DFT results

## Pt6CaB2 (P6/mmm)
MS2 results
theoretical band gap: 0.00 eV

## Ga3CuAs2Se2 (P-4m2)
DFT (PBEsol) results
theoretical band gap: 0.00 eV

## ordered PbS0.8Se0.2 (C2/m)
DFT (PBEsol) results
theoretical band gap: 0.19 eV

## Au3RhV4 (I4/mmm), on the lattice of Ta4RhAu3
hybrid DFT (HSE06) results
theoretical band gap: 0.00 eV

## ordered Mg0.5Zn0.5O (P-4m2), at 5 GPa
DD-r²SCANH results
theoretical band gap: 5.02 eV
measured: Mg0.5Zn0.5O (alloy): band gap = 4.5 eV (film, metastable solid solution)

## cubic indium nitride, at 5 GPa
AM05 results
theoretical band gap: 0.00 eV
measured: InN (zincblende, F-43m) at ambient pressure: band gap = 0.61 eV (direct)

## NiCoLaAs2 (I-4m2), -1% uniaxial strain along [001]
PBEsol+DMFT results
theoretical band gap: 0.00 eV

## HgSn2Pb2S5 (Cm)
BEEF-vdW results
theoretical band gap: 0.84 eV

## antifluorite potassium oxide
hybrid DFT (HSE06) results
theoretical band gap: 3.15 eV

## Zn2Cu4HfMg (P4/mmm)
DFT (r2SCAN) results
theoretical band gap: 0.00 eV

## YLiSeTe (P3m1)
hybrid DFT (HSE06) results
theoretical band gap: 2.52 eV

## ordered Cd0.25Mg0.75S0.5Te0.5 (Pm)
B1WC results
theoretical band gap: 1.83 eV

## Cs2SeF4Cl2 (I4/m)
hybrid DFT (HSE06) results
theoretical band gap: 3.88 eV

## delafossite CoPdO2, +2.4% shear strain between [11-20] and [1-100]
v2-sregTM results
theoretical band gap: 0.00 eV
measured: unstrained CoPdO2 (delafossite, R-3m): band gap = 0 eV (metallic, no gap)

## KBr2 (R-3m)
hybrid DFT (HSE06) results
theoretical band gap: 2.78 eV

## WMoRu6 (P-6m2)
DFT (PBEsol) results
theoretical band gap: 0.00 eV

## Sn2Ge5C (R3m)
hybrid DFT (HSE06) results
theoretical band gap: 0.00 eV

## ordered Ga0.25Al0.75N (P3m1), at 5 GPa
HSEsol results
theoretical band gap: 4.86 eV
measured: Ga0.25Al0.75N (alloy, wurtzite, P63mc): band gap = 5.25 eV (film, 300 K, deep-UV photoluminescence)

## phosphorus trichloride (P6_3), at 1.5 GPa
rVV10 results
theoretical band gap: 3.39 eV

## AlZn3 (R-3m), -3% biaxial strain in the (0001) plane
hybrid DFT (HSE06) results
remark: doubtful: it relaxed to a cell whose proportions differ from the given one's by over 8%
theoretical band gap: 0.00 eV

## TlSr2NaCl6 (R3)
hybrid DFT (HSE06) results
theoretical band gap: 5.41 eV

## Ga2Al2GeAs2Se (C2)
RS-DDH results
theoretical band gap: 1.68 eV

## BiInScO2 (I4mm), +2.4% biaxial strain in the (001) plane, other dimensions held
revTPSS results
theoretical band gap: 0.00 eV

## NiSbAs (P21/c), on the lattice of IrSbAs
HSE03 results
theoretical band gap: 0.00 eV

## Sc3N2 (C2/m)
rMS-RPBEl results
theoretical band gap: 0.00 eV

## Cs2SiS3 (C2/m), -1.5% uniaxial strain along [010]
hybrid DFT (HSE06) results
theoretical band gap: 4.03 eV

## ZrW2Mo5 (I4/mmm)
hybrid DFT (HSE06) results
theoretical band gap: 0.00 eV

## ordered GaP0.25Sb0.75 (P-4m2)
DFT (r2SCAN) results
theoretical band gap: 0.44 eV

## ZnPt2Hf (P4/mmm)
HSEsol+SOC results
theoretical band gap: 0.00 eV

## In6PSb4As (C2)
hybrid DFT (HSE06) results
theoretical band gap: 0.35 eV

## calcium nitride bromide (R3m)
GLLB-SC results
theoretical band gap: 5.02 eV

## TaNO (C2/m), -1.5% uniaxial strain along [001]
WC results
theoretical band gap: 2.19 eV
measured: unstrained TaNO (C2/m): band gap = 2.03 eV (powder, optical)